Calculated properties

- NiRuAl2 in P4/mmm: PBEsol volume 13 Å³ per atom
- SrGaSiH in P3m1: PET-OMAD-S (machine-learned potential) volume 18 Å³ per atom [measured: volume = 19.00 Å³/atom (diffraction)]